DFT results

| compound | symmetry | case | lab value | theory | result |
|---|---|---|---|---|---|
| NaCuSe | P4/nmm | - | - | PBE | E_compound − E_competing phases 43 meV atom⁻¹ |
| RbMnCrF6 | P42/mmc | - | - | PBE | theoretical VBM–CBM gap 1.7 eV |
| Cu6TaVS8 | F-43m, cubic | - | - | r²SCAN | net magnetization 0.0 μB per atom |
| MgCr2Se4 | Fd-3m, cubic | - | - | r²SCAN | density 4.79 g/cc; E_compound − E_competing phases -16 meV atom⁻¹; crystal binding energy relative to isolated atoms 3.72 eV atom⁻¹ |
| Lu2TaO4(AsO4) | I-4, tetragonal | gap: HSE06, wavelength: 589, thickness: 500 | - | r2SCAN with independent particles and HSE06's gap, at 589 nm | index of refraction at λ = 589 nm (if hν is below the direct bandgap) 2.02; double refraction at 589 nm (if that is longer than the direct-gap wavelength) 0.073 |
| ZrIr2Cu | P4/mmm | - | - | r²SCAN | enthalpy of formation -0.6 eV atom⁻¹ |
| Na3La2YGe3 | Amm2 | - | - | r²SCAN | elastic shear modulus 32 GPa; Young's modulus of elasticity 80 GPa |
| KNaSe2 | P63/mmc | - | - | r2SCAN+rVV10 | enthalpy of formation -1.0 eV atom⁻¹ |
| CrThO4(IO3)2 | P2_12_12_1, orthorhombic | - | - | r2SCAN+rVV10 | enthalpy of formation -1.6 eV atom⁻¹ |
| Fe2Mo3N6 | P6_322, hexagonal | - | - | r²SCAN | enthalpy of formation -0.4 eV atom⁻¹ |
| Ca4CoO5 | R-3m | - | - | r2SCAN+U+rVV10 | cell volume per atom 13 Å³/atom |
| LuAuSi | P6_3mc, hexagonal | no spin | LuAuSi (P-6m2): volume = 18.79 Å³/atom (diffraction) | r²SCAN | cell volume per atom 19 Å³/atom |
| Cu2V4O11 | C2/m, monoclinic | - | - | r2SCAN+rVV10 | net magnetization 0.0 μB per atom |
| CaV2O4 | I4_1/a, tetragonal | - | - | r²SCAN | enthalpy of formation -2.8 eV atom⁻¹ |
| MnFe4SiB2 | I4/mcm | - | - | r²SCAN | density 6.90 g/cc; E_compound − E_competing phases 31 meV atom⁻¹; crystal binding energy relative to isolated atoms 5.15 eV atom⁻¹; density of states at the Fermi level 0.49 per eV per atom |
| AgGaB4S8 | C2 | - | - | r²SCAN | density 3.49 g/cc; crystal binding energy relative to isolated atoms 4.28 eV atom⁻¹ |
| Ge5As2Te | C2/m, monoclinic | - | - | r2SCAN+rVV10 | enthalpy of formation 0.0 eV atom⁻¹ |
| InSe | C2/m | - | InSe (rhombohedral, R3m): smallest direct gap = 1.35 eV | HSE06 | theoretical lowest direct bandgap 1.22 eV |
| MnGa2 | P4/mmm, tetragonal | - | - | r²SCAN | elastic shear modulus 45.5 GPa; Young's modulus of elasticity 114 GPa |
| CaMn2P2 | P-3m1 | - | - | r²SCAN | cell volume per atom 20 Å³/atom |
| ordered NaGa0.5Al0.5Te2 | I-42m, tetragonal | - | - | r²SCAN | net magnetization 0.0 μB per atom |
| CsSnCl3 | P63mc | - | CsSnCl3 (monoclinic, P21/c): density = 3.45 g/cm³ (single crystal, directly measured density) | PBE | density 2.93 g/cc; E_compound − E_competing phases 37 meV atom⁻¹; crystal binding energy relative to isolated atoms 3.10 eV atom⁻¹ |
| calciborite (calcium metaborate) | Pccn, orthorhombic | - | - | a fit to the RPA's screening (on r2SCAN's bands) | screening parameter μ 1.44 Å⁻¹ |
| rubidium tetrafluorozincate | Pnma, orthorhombic | - | - | r2SCAN+rVV10 | enthalpy of formation -2.8 eV atom⁻¹ |